Compound; Space group; Case; Functional; Remark; Result; experimental value
Pt2CuAl; P4/mmm; Sb substituting for Al, 1 in 8; r²SCAN; -; "a-axis length 3.969 Å; lattice parameter c 3.561 Å; mean distance between the dopant and its 12 nearest neighbours 2.770 Å; relative variation of the volume per atom 1.972 %"; -
monoclinic HfCu2Se3; No. 11; free-standing 2D crystal, 2 layers; r²SCAN+D3(BJ)-ATM; -; hole eff. mass (directional harmonic avg.) 0.573 m_e; -
orthorhombic AgAu2; No. 62; (100) surface plane, 8.7 Å film; HISS; doubtful: it includes the strain energy of another functional's geometry; surface energy γ 1.07 J m⁻²; -
rhombohedral Nb2Zr2CN3; No. 160; (11-20) surface plane, 7.9 Å film; HSE; -; WF 3.02 eV; -
orthorhombic PtZrGe; No. 62; -; MACE-MPA-0 (machine-learned potential); -; cell volume per atom 17.4 Å³ per atom; volume 16.91 Å³/atom (295 K, diffraction)
rhombohedral Al2La2Se; No. 166; -; r²SCAN; -; average DOS within approximately ±0.2 eV of the Fermi level 0.418 states/eV per atom; -
tetragonal RhMnSrGe2; No. 119; (100) surface plane, 4.1 Å film; SevenNet-l3i5 (machine-learned potential); -; surface energy γ 0.98 J m⁻²; -
tetragonal PtFeMn6; No. 123; -; GGA-PBEsol; doubtful: the cells may be in different spin or electronic states, so their differences needn't come from the stated change; "average DOS within approximately ±0.4 eV of the Fermi level 1.010 states/eV per atom; near-EF spin polarization 4.87 %; highest spin magnetic moment among all atomic sites 2.556 Bohr magnetons"; -
orthorhombic MoW2Nb2Ta; No. 38; -; SevenNet-0 (machine-learned potential); without LO-TO splitting; highest Γ-point phonon frequency 190 cm⁻¹; -
Mn2CoAl; F-43m; Sb substituting for Al, 12.5% Sb; GGA-PBEsol; doubtful; "net spin magnetisation per cell 18 Bohr magnetons; highest spin magnetic moment among all atomic sites 2.535 Bohr magnetons"; -
Cd6SSe5; Cmmm; -; HSE; -; calculated electronic band gap 0.40 eV; -
rhombohedral Pd3Rh2; No. 166; (0001) surface plane, 11.1 Å film; HSE; -; average DOS within approximately ±0.2 eV of the Fermi level 1.294 states/eV per atom; -